Calculated properties

Calculations on Cs2PdF3Br in Amm2 with PBEsol yield a volume per atom of 26 Å³ per atom. With r2SCAN, we obtain for B1 C1 Ru1 in P21/m a volume per atom of 9 Å³ per atom. With rSCAN, we obtain for Pb1 Se1 in Pm-3m a volume per atom of 26 Å³ per atom. Experimentally, Pb1 Se1 (Fm-3m) has a volume of 28.71 Å³/atom (diffraction). With r2SCAN, we obtain for Hf1 In2 Nb3 in P1 ((001) in-plane biaxial strain of -3%) a volume per atom of 19 Å³ per atom. Calculations on Mo5 Ta1 W2 in P4/mmm with EAM (force field) yield a volume per atom of 16 Å³ per atom. Calculations on C24H15F6O8PSe8 in P-1 with r2SCAN+D3(BJ) yield a volume per atom of 12 Å³ per atom. With rev-vdW-DF2, we obtain for Sb4S3 in R-3m a volume per atom of 26 Å³ per atom. With PBEsol, we obtain for 3R-CuCNS a volume per atom of 17 Å³ per atom. Experiment gives CuCNS (Pbca) a volume of 16.53 Å³/atom (diffraction). Calculations on ScMnCl5 in C2/c (spins parallel) with PBEsol yield a volume per atom of 27 Å³ per atom. With PBEsol, we obtain for ordered Sn3Al0.5Ga0.5N in Amm2 a volume per atom of 20 Å³ per atom. Calculations on In1 Nb2 Rh2 in I4/mmm with r2SCAN yield a volume per atom of 17 Å³ per atom. With PET-OMAD-S (machine-learned potential), we obtain for ordered VSi0.5Ge0.5 in Pmmm a volume per atom of 13 Å³ per atom.